formula & space group & case & functional & remark & result & experiment \\
\hline
Ti4NbN5 & C2/m & +2% uniaxial strain along [100] & DFT (PBE) & - & average DOS within approximately ±0.2 eV of the Fermi level 0.440 states/eV per atom; strain energy 4.457 meV per atom; axial stress under uniaxial loading (tensile positive) 7.351 GPa & - \\
TaS2 & - & sheet & DFT (PBE) & - & average DOS within approximately ±0.2 eV of the Fermi level 0.746 states/eV per atom & - \\
SrCo2Ge2 & #139 & - & DFT (PBE) & - & average DOS within approximately ±0.2 eV of the Fermi level 0.483 states/eV per atom & - \\
Zr2SSeTe2 & #156 & - & optB88-vdW & doubtful & average DOS within approximately ±0.2 eV of the Fermi level 0.178 states/eV per atom & - \\
cinnabar-phase mercury(II) selenide & - & - & DFT (PBEsol) & doubtful & average DOS within approximately ±0.2 eV of the Fermi level 0.434 states/eV per atom & - \\
RuCo3Ge2Si2 & #8 & -3% (001) biaxial strain & DFT (PBE) & - & average DOS within approximately ±0.2 eV of the Fermi level 0.602 states/eV per atom; strain energy 20.91 meV per atom; avg. in-plane stress (+ = tension) -8.270 GPa & - \\
PtNiGeSi & #6 & -1.5% (010) biaxial strain & DFT (PBEsol) & - & average DOS within approximately ±0.2 eV of the Fermi level 0.350 states/eV per atom & - \\
ReSTe & #187 & - & DFT-LDA & - & average DOS within approximately ±0.2 eV of the Fermi level 0.885 states/eV per atom; largest local magnetic moment (spin contribution) 0.000 μ_B & - \\
NbBiBr & #156 & - & PBE+D3(BJ) & - & average DOS within approximately ±0.2 eV of the Fermi level 0.643 states/eV per atom; average band velocity magnitude at EF 3.883 10⁵ m/s & - \\
iridium & - & - & LAK & - & average DOS within approximately ±0.2 eV of the Fermi level 0.917 states/eV per atom; average band velocity magnitude at EF 7.861 10⁵ m/s; polarization-averaged intraband plasma energy 10.47 eV; ⟨ρλ⟩ (orientational average) 3.838 10⁻¹⁶ Ω m² & Ir (Fm-3m): product of resistivity and mean free path 3.8 10⁻¹⁶ Ω m² (film, 295 K, by Fuchs' model, Fuchs-Sondheimer fit of resistivity against thickness) \\
TaWMoN3 & #156 & -1% (0001) biaxial strain & r2SCAN meta-GGA & - & average DOS within approximately ±0.2 eV of the Fermi level 0.486 states/eV per atom & - \\
TiRu & #187 & - & revPBE & - & average DOS within approximately ±0.2 eV of the Fermi level 0.971 states/eV per atom; average band velocity magnitude at EF 3.822 10⁵ m/s & - \\
rocksalt argentous fluoride & #225 & +2.4% [001] uniaxial strain, lateral dimensions fixed & optB88-vdW & doubtful & average DOS within approximately ±0.2 eV of the Fermi level 0.127 states/eV per atom & - \\
TiMo2NiSi4 & #6 & -3% [100] uniaxial strain & DFT (PBE) & - & average DOS within approximately ±0.2 eV of the Fermi level 0.479 states/eV per atom; strain energy 9.900 meV per atom; axial stress under uniaxial loading (tensile positive) -6.284 GPa & - \\
CuPt-ordered Ga2AsSb & - & - & r2SCAN meta-GGA & - & average DOS within approximately ±0.2 eV of the Fermi level 0.011 states/eV per atom & - \\
B2NAs & #187 & lattice parameters set to B2NP values & r2SCAN meta-GGA & - & average DOS within approximately ±0.2 eV of the Fermi level 0.010 states/eV per atom & - \\
SnSb2Se2Te2 & #166 & +0.8% (0001) biaxial strain & DFT-LDA & - & average DOS within approximately ±0.2 eV of the Fermi level 0.289 states/eV per atom; strain energy 0.792 meV per atom; avg. in-plane stress (+ = tension) 0.501 GPa & - \\
MnPTe3 & - & 2D sheet, in-plane strain: +3%, biaxial & DFT-LDA & - & average DOS within approximately ±0.2 eV of the Fermi level 0.920 states/eV per atom; spin polarization near the Fermi level -51.06 %; largest local magnetic moment (spin contribution) 1.652 μ_B; average in-plane stress (tensile positive) 2.298 N/m & - \\
La2NiSnO6 & #123 & lattice parameters set to La2NiGeO6 values & DFT-LDA & - & average DOS within approximately ±0.2 eV of the Fermi level 0.161 states/eV per atom; spin polarization near the Fermi level 9.85 % & - \\
TaWCo6 & #187 & (0001) plane strained biaxially by +1.5%, remaining dimensions unchanged & rSCAN & - & average DOS within approximately ±0.2 eV of the Fermi level 0.898 states/eV per atom & - \\
TaMoSe4 & P-6m2 & +3% biaxial strain in the (0001) plane, other dimensions held & r2SCAN meta-GGA & - & average DOS within approximately ±0.2 eV of the Fermi level 0.415 states/eV per atom & - \\
PtAgCuAl & #47 & - & DFT (PBEsol) & - & average DOS within approximately ±0.2 eV of the Fermi level 0.375 states/eV per atom & - \\
Mg2CdZnSe4 & #123 & (110) plane strained biaxially by -2.25%, remaining dimensions unchanged & r2SCAN meta-GGA & doubtful & average DOS within approximately ±0.2 eV of the Fermi level 0.061 states/eV per atom & - \\
LaZn2GaAs & #129 & - & DFT (PBEsol) & - & average DOS within approximately ±0.2 eV of the Fermi level 0.280 states/eV per atom & - \\